Compound & Symmetry & System & Method & Result & experimental value \\
\hline
F$_{6}$In$_{2}$Zr & C2/m, monoclinic & uniaxial strain ε = +2% along [100] & HSE06 & computed minimum vertical band gap 3.951 eV & - \\
Ca$_{3}$LiO$_{4}$Tl & Cm, monoclinic & - & r²SCAN+D4 & computed minimum vertical band gap 2.832 eV & - \\
HgMoO$_{4}$ (mercury(II) molybdate) & C2/c, monoclinic & +2.4% [100] uniaxial strain, lateral dimensions fixed & WC & computed minimum vertical band gap 2.043 eV & - \\
InGaZnO4 & R3m & - & r²SCAN+D3(BJ) & computed minimum vertical band gap 1.797 eV & InGaZnO4 (R-3m): band gap = 3.27 eV (powder, optical gap) \\
Bi$_{2}$O$_{8}$SbV & I-4, tetragonal & pressurized to 10 GPa & mBEEF & computed minimum vertical band gap 2.446 eV & - \\
CuBiOTe & P4/nmm & +0.75% uniaxial strain along [100] & HSE06 & computed minimum vertical band gap 0.692 eV; strain energy per atom 0.367 meV atom⁻¹; applied uniaxial stress (σ > 0 for tension) 0.807 GPa & - \\
ScTaO$_{4}$ (scandium tantalate) & C2/c, monoclinic & - & GW (G0W0 from HSE06) & computed minimum vertical band gap 6.157 eV & - \\
AsO$_{6}$Ra$_{2}$Y & Fm-3m, cubic & - & HSE06 & computed minimum vertical band gap 5.054 eV & - \\
Al$_{2}$O$_{6}$W & P-31m, trigonal & pressurized to 10 GPa & TASK & computed minimum vertical band gap 3.879 eV & - \\
1T-hafnium diselenide & - & - & M08-SO & computed minimum vertical band gap 4.523 eV & smallest direct gap = 2.02 eV (1T, reflectivity) \\
Bi2OSe2 & C2/m & - & HLE16 & computed minimum vertical band gap 1.447 eV & - \\
Al$_{2}$InN$_{6}$Y$_{3}$ & C2/m, monoclinic & at the lattice parameters of Y$_{3}$Sc$_{2}$InN$_{6}$ & HSE06 & computed minimum vertical band gap 2.298 eV & - \\
MgZn3S3Se & Amm2 & -3% biaxial strain in the (001) plane & HSE06 & computed minimum vertical band gap 3.056 eV & - \\
CsF$_{4}$TlZn & I4mm, tetragonal & - & HSE06 & computed minimum vertical band gap 5.709 eV & - \\
AgF$_{3}$Na$_{2}$ & Immm, orthorhombic & - & HSE06 & computed minimum vertical band gap 4.176 eV & - \\
MgOCl & C2/m & - & MN15-L & computed minimum vertical band gap 4.715 eV & - \\
BaCu$_{2}$O$_{2}$ & I4$_{1}$/amd, tetragonal & - & r²SCAN+D4 & computed minimum vertical band gap 1.583 eV & - \\
Al$_{2}$GaInSb$_{4}$ & P-4m2, tetragonal & pressurized to 2 GPa & r²SCAN & computed minimum vertical band gap 0.966 eV & - \\
ordered Ga$_{0.8}$Al$_{0.2}$Sb & I-4, tetragonal & - & GGA-PBEsol & computed minimum vertical band gap 0.301 eV & Ga0.8Al0.2Sb (alloy, F-43m): band gap = 0.94 eV (300 K, cast ingot, p-type 8.6e17 to 2.8e18 cm-3, optical) \\
Ge2SiN4 & R3m & - & HSEsol & computed minimum vertical band gap 3.171 eV & - \\
Ag$_{2}$Cu$_{2}$S$_{4}$Ti & I-42m, tetragonal & - & HSE06 & computed minimum vertical band gap 2.817 eV & - \\
As$_{4}$Ca$_{3}$Cu$_{2}$Mg$_{2}$ & P-3m1, trigonal & - & HSE06 & computed minimum vertical band gap 1.415 eV & - \\
RbHgAuS2 & Cmme & - & HSE06 & computed minimum vertical band gap 2.810 eV & - \\
Mg$_{6}$O$_{3}$SSe$_{2}$ & P1, triclinic & pressurized to 6 GPa & evGW0@r²SCAN & computed minimum vertical band gap 4.955 eV & - \\
Ca$_{2}$O$_{4}$Pd & Cmmm, orthorhombic & - & HSE12s & computed minimum vertical band gap 3.564 eV & - \\
Cu2O & Pn-3m & +3% biaxial strain in the (111) plane & RS-DDH & computed minimum vertical band gap 1.503 eV & unstrained Cu2O (cuprite, Pn-3m): band gap = 2.15 eV (time-resolved two-photon photoemission) \\
Cd1 Cs1 F6 Y1 & P312 & - & DSH & computed minimum vertical band gap 11.43 eV & - \\
CdZrF$_{6}$ (cadmium hexafluorozirconate) & Fm-3m, cubic & pressurized to 16 GPa & HISS & computed minimum vertical band gap 9.732 eV & - \\
F$_{4}$Li$_{2}$Zn & I4/mmm, tetragonal & - & HSE06 & computed minimum vertical band gap 7.721 eV & - \\
AgSSe$_{2}$SrY & Cmcm, orthorhombic & at the lattice parameters of BaYAgSSe$_{2}$ & HSE06 & computed minimum vertical band gap 2.727 eV & - \\
half-Heusler GePtTi & F-43m, cubic & uniaxial strain ε = +2% along [001] & WC & computed minimum vertical band gap 1.727 eV & - \\
Ga$_{2}$GeMgN$_{4}$ & I-42m, tetragonal & - & BEEF-vdW & computed minimum vertical band gap 1.996 eV & - \\